[LDA] TiBiO3 (space group Pm-3m): density of states within about 0.2 eV of the Fermi level = 0.487 states/eV per atom, shear modulus (Hill average) = 54.54 GPa, Young's modulus (Hill average) = 150.5 GPa, elastic constant C11 = 337.1 GPa, elastic constant C12 = 144.0 GPa, elastic constant C44 = 36.48 GPa
[PBE+D3(BJ)] Bi2Te (space group P4/nmm), at 0.5 GPa: lattice constant a = 3.893 Å, lattice constant c = 11.74 Å, density = 10.18 g/cm³, mean distance to the nearest neighbour = 3.225 Å, shortest distance from Te to its first shell of neighbours = 3.186 Å, longest distance from Te to its first shell of neighbours = 3.186 Å
[PBE] Ti4CN3 (space group R-3m), -3% isotropic strain within the (0001) plane: strain normal to the (0001) plane = 1.862 %
[LDA] CuScS2 (space group I-42d): mean electron mass = 1.01 m_e
[PBE] InAl5P6 (space group P31m): density = 2.783 g/cm³, mean distance to the nearest neighbour = 2.395 Å, lattice constant a = 6.814 Å, lattice constant c = 6.463 Å, mean distance from the P site to its first shell of neighbours = 2.409 Å
[revPBE] Sn2SiGeSe8, two-dimensional structure, +4.8% in-plane biaxial strain: theoretical band gap = 0.30 eV
[EAM (force field)] Pt2AuAg (space group C2/m), +2.25% shear strain between [100] and [010]: energy relative to the unstrained cell = 0.870 meV/atom, shear stress = 0.794 GPa
[PBE] tungsten(IV) telluride, two-dimensional structure: electron affinity = 3.61 eV
[PBE+D3(BJ)] ordered Sb2Se0.75S0.25 (space group P3m1), with the lattice vectors of Bi8Se3S: mean distance to the nearest neighbour = 2.901 Å, mean distance from the Sb site to its first shell of neighbours = 3.052 Å
[PBE] magnesium metasilicate ilmenite: volume = 9.0 Å³/atom; vs observed: volume 8.75 Å³/atom (diffraction)
[PBE] W2MoGe3Si3 (space group Cm), +1.5% isotropic strain within the (001) plane (remark: doubtful): density of states within about 0.2 eV of the Fermi level = 0.160 states/eV per atom
[PBE] TaWC2 (space group P3m1), -3.6% axial strain in the [1-100] direction: mean transverse strain = 1.402 %
[PET-OMat-S+D3(BJ) (machine-learned potential)] CdSiMoO6 (space group P312): elastic constant C44 = 40.86 GPa, Poisson's ratio (Hill average) = 0.313, longitudinal speed of sound in a polycrystal = 6.293 km/s, transverse speed of sound in a polycrystal = 3.281 km/s, elastic Debye temperature = 485.8 K
[LDA] ordered Sn0.5Ge0.25Si0.25 (space group P3m1), (0001) in-plane biaxial strain of +1.5%, no out-of-plane cell relaxation: lowest optical phonon at the zone centre (negative if imaginary) = 46.56 cm⁻¹
[Tersoff (force field)] ordered Ge0.75Si0.25 (space group R3m), -3% isotropic strain within the (10-10) plane: volume = 21.0 Å³/atom
[PBE] NaCl-type scandium monobismuthide (remark: without LO-TO splitting): top optical phonon = 183 cm-1
[PBE] BaFe2SnO6 (space group P4/mmm), with the lattice vectors of PbFe2SnO6: mean distance to the nearest neighbour = 2.072 Å, mean distance from the Ba site to its 12 nearest neighbours = 2.791 Å
[PBE] Li3Cr2Zn3 (space group P4mm), (001) in-plane biaxial strain of +1.5%, no out-of-plane cell relaxation: density of states within about 0.2 eV of the Fermi level = 0.516 states/eV per atom, spin polarisation near the Fermi level = -12.06 %, largest spin moment on one atom = 3.698 μB, energy relative to the unstrained cell = 1.551 meV/atom, mean in-plane stress, positive in tension = 1.141 GPa
[PBE] SnSi3 (space group C2/m), on the lattice of GeSi3: theoretical band gap = 0.00 eV
[PBEsol] Sr2Zn4TlIn (space group R-3m): density of states within about 0.2 eV of the Fermi level = 0.347 states/eV per atom
[PBE] trinickel disulphide (space group R32), +1.2% isotropic strain within the (11-20) plane: volume = 13.7 Å³/atom; vs observed: unstrained Ni3S2 (R32): volume 13.50 Å³/atom (diffraction)
[PET-MAD-S 1.6 (machine-learned potential)] lead(II) zirconate (space group Amm2), -2.4% isotropic strain within the (001) plane: volume = 14.3 Å³/atom; vs observed: unstrained PbZrO3 (Amm2): volume 14.36 Å³/atom (diffraction)
[PBEsol] TiMn2 Laves phase, -1% isotropic strain within the (0001) plane: density of states within about 0.4 eV of the Fermi level = 1.263 states/eV per atom, energy relative to the unstrained cell = 2.884 meV/atom, mean in-plane stress, positive in tension = -3.841 GPa
[PBEsol] niobium(IV) oxide (space group I4_1/amd), -0.5% axial strain in the [110] direction: theoretical band gap = 0.00 eV; vs observed: unstrained NbO2 (I41/a): band gap 0.88 eV